First-principles data

SrAlSi (P-6m2), gap: HSE06, wavelength: 365, period: 100, width: 30, height: 150
functional: PBEsol, with independent particles
film n at 365 nm: 3.00
imaginary part of the film's refractive index at 365 nm: 2.80

IrCuAl2 (Cmme)
functional: r2SCAN
phonon-limited resistivity at room temperature along the most conductive direction (r2SCAN): 22.10 micro-ohm cm

MgCdSeS (P3m1)
functional: r2SCAN
κph,a (300 K, r2SCAN BTE): 10.70 W/m-K
r2SCAN lattice thermal conductivity κL in the b direction at room temperature from the phonon Boltzmann equation: 10.70 W/m-K
r2SCAN BTE lattice thermal conductivity along c at room temperature: 7.70 W/m-K
r2SCAN BTE mean free path Λ50 at 50% thermal conductivity accumulation at room temperature: 41.1 nm
isotopically pure average lattice thermal conductivity at room temperature (r2SCAN, BTE): 10.03 W/m-K
four-phonon contribution to the total scattering rate of heat-carrying phonons at room temperature (BTE, r2SCAN): 19.0 %

BaZnCl4 (Pbcn)
functional: r2SCAN, from the elastic constants
compressional wave speed in the polycrystal: 3.57 km/s
vt (polycrystal): 1.82 km/s
elastic Debye temperature: 197 K

MgNi3B (Pm-3m)
functional: PBEsol
bulk modulus: 167 GPa

Pd3Ge4 (R-3m), wavelength: 633, thickness: 10
functional: PBEsol
b*: 0.0
chroma √(a*² + b*²): 0.0
flat-surface absorptance averaged over the solar spectrum: 32 %
daylight transmittance at a film thickness of 10 nm: 23 %
energy width of the hyperbolic regime: 0.00 eV
633 nm reflectivity contrast between light polarizations: 22 points

Ag2BeSnSe4 (I-42m)
functional: r2SCAN
G: 18 GPa
E-modulus: 50 GPa

AgBiOS (P4/nmm)
functional: the Bethe-Salpeter equation for an X-ray absorption spectrum (on r2SCAN's bands)
BSE absorption cross-section at the first O K-edge peak: 2.56 Mb

sodium metaniobate (R3c)
functional: r2SCAN
mass density: 4.55 g cm⁻³
decomposition energy (negative if stable): -51 meV per atom
crystal binding energy relative to isolated atoms: 5.95 eV/atom
observed: NaNbO3 (lueshite, Pbcm): density 4.44 g/cm³

MgHf3N4 (Pm-3m)
functional: first-order quasi-harmonic phonons in HSE06 (with r2SCAN's k-mesh correction)
HSE06 equilibrium volume at room temperature with phonon contributions: 11.36 A^3/atom
absolute ratio of negative- to positive-Grüneisen mode contributions to thermal expansion at room temperature (HSE06): 0.00 %

SrFe(PO4)F2 (P21/c)
functional: r2SCAN+U
average sound velocity vm: 3.56 km/s
max. P-wave velocity VP over all directions: 7.08 km/s
lowest elastic wave velocity along any direction: 2.50 km/s
polycrystalline acoustic impedance: 25.2 MRayl
minimum lattice thermal conductivity at room temperature (Cahill model): 1.11 W/m-K

1T-niobium(IV) telluride (P-3m1)
functional: vdW-DF-cx
volume: 25.7 A^3/atom
observed: NbTe2 (C2/m): volume 26.20 Å³/atom (diffraction)